DFT results

Task: estimate the r2SCAN+U result for LiO4Ti2 (No. 12).
Answer: B/G 2.22, compressional wave velocity 8.13 km/s, speed of sound (transverse waves) 4.31 km/s, average elastic wave velocity vm 4.82 km/s, θD 650 K and κL,min 1.9 W m-1 K-1
When LiO4Ti2 (normal spinel, Fd-3m) is measured, the Debye temperature is 700 K (ceramic, 0 K, calorimetric, heat-pulse calorimetry).

Task: estimate the r2SCAN meta-GGA result for AlSb2Ti6 (No. 189) (remark: metallic, and in good metals electrons carry most of the heat).
Answer: B/G 2.02, compressional wave velocity 5.84 km/s, speed of sound (transverse waves) 3.19 km/s, average elastic wave velocity vm 3.56 km/s, θD 401 K and κL,min 0.98 W m-1 K-1

Q: What does r2SCAN meta-GGA give for Ca4AgAu3 (Pmm2) (remark: metallic, and in good metals electrons carry most of the heat)?
A: The B/G is 2.59, the compressional wave velocity is 3.26 km/s, the speed of sound (transverse waves) is 1.65 km/s, the average elastic wave velocity vm is 1.85 km/s, the θD is 187 K and the κL,min is 0.42 W m-1 K-1.

Q: What does r2SCAN meta-GGA give for As4HfNi3PdTi2 (No. 6) (remark: metallic, and in good metals electrons carry most of the heat)?
A: The B/G is 2.25, the compressional wave velocity is 5.29 km/s, the speed of sound (transverse waves) is 2.80 km/s, the average elastic wave velocity vm is 3.13 km/s, the θD is 373 K and the κL,min is 0.97 W m-1 K-1.

Q: What does r2SCAN meta-GGA give for Au6PdTi (No. 12) (remark: metallic, and in good metals electrons carry most of the heat)?
A: The B/G is 4.57, the compressional wave velocity is 3.54 km/s, the speed of sound (transverse waves) is 1.46 km/s, the average elastic wave velocity vm is 1.65 km/s, the θD is 191 K and the κL,min is 0.55 W m-1 K-1.

Task: estimate the r2SCAN meta-GGA result for O6SrV2 (No. 62).
Answer: B/G 1.86, compressional wave velocity 5.86 km/s, speed of sound (transverse waves) 3.28 km/s, average elastic wave velocity vm 3.65 km/s, θD 469 K and κL,min 1.3 W m-1 K-1

Task: estimate the r2SCAN meta-GGA result for Na3AgS2 (Ibam).
Answer: B/G 2.14, compressional wave velocity 4.24 km/s, speed of sound (transverse waves) 2.27 km/s, average elastic wave velocity vm 2.54 km/s, θD 265 K and κL,min 0.60 W m-1 K-1

Q: What does r2SCAN meta-GGA give for Ca2CuGa3 (No. 8) (remark: metallic, and in good metals electrons carry most of the heat)?
A: The B/G is 1.56, the compressional wave velocity is 4.79 km/s, the speed of sound (transverse waves) is 2.81 km/s, the average elastic wave velocity vm is 3.12 km/s, the θD is 341 K and the κL,min is 0.78 W m-1 K-1.

Q: What does r2SCAN meta-GGA give for AuTa5 (No. 65) (remark: metallic, and in good metals electrons carry most of the heat)?
A: The B/G is 3.08, the compressional wave velocity is 4.16 km/s, the speed of sound (transverse waves) is 1.98 km/s, the average elastic wave velocity vm is 2.23 km/s, the θD is 254 K and the κL,min is 0.66 W m-1 K-1.

Task: estimate the r2SCAN meta-GGA result for Pd4AgAl (P4/mmm) (remark: metallic, and in good metals electrons carry most of the heat).
Answer: B/G 3.05, compressional wave velocity 4.71 km/s, speed of sound (transverse waves) 2.25 km/s, average elastic wave velocity vm 2.53 km/s, θD 306 K and κL,min 0.84 W m-1 K-1

Task: estimate the r2SCAN+U result for Mg2FeF6 (P42/mnm).
Answer: B/G 2.35, compressional wave velocity 6.86 km/s, speed of sound (transverse waves) 3.58 km/s, average elastic wave velocity vm 4.00 km/s, θD 531 K and κL,min 1.5 W m-1 K-1

Q: What does r2SCAN meta-GGA give for CaGaPtSn (No. 38) (remark: metallic, and in good metals electrons carry most of the heat)?
A: The B/G is 1.89, the compressional wave velocity is 3.91 km/s, the speed of sound (transverse waves) is 2.18 km/s, the average elastic wave velocity vm is 2.43 km/s, the θD is 263 K and the κL,min is 0.61 W m-1 K-1.